ZnIn2SnO6 [P-6m2] was studied in MACE-MPA-0 (machine-learned potential), where its volume equals 13.2 Å³/atom.

Within DFT-PBEsol, PdNiSi2 [P21] (under uniaxial strain of -1.5% in the [001] direction) is found to have a volume of 12.6 Å³/atom.

Within DFT-PBE, SnSi4Ge5 [R3m] (biaxially strained by -1% in the (0001) plane) is found to have an energy relative to the unstrained cell of 2.385 meV/atom and a mean in-plane stress, positive in tension of -1.505 GPa.

Within DFT-HSE06, NbSSe [P-3m1] is found to have a calculated band gap of 0.00 eV.

Mn3Ag2Cu5 [P4/mmm] was studied in DFT-PBEsol, where its magnetic moment equals 1.09 μB/atom.

niobium metal (biaxially strained by +2% in the (001) plane) was studied in GFN1-xTB (tight binding), where its volume equals 19.4 Å³/atom. As measured, unstrained Nb (Im-3m) has a volume of 17.98 Å³/atom (diffraction).

Within LAK, KLaTi2O6 [I-42m] (+3% biaxial strain in the (001) plane) is found to have a calculated smallest direct gap of 2.373 eV.

delta-WN [P-6m2] was studied in DFT-PBEsol, where its elastic constant C13 equals 283.7 GPa, its elastic constant C33 equals 752.5 GPa and its elastic constant C44 equals 127.5 GPa.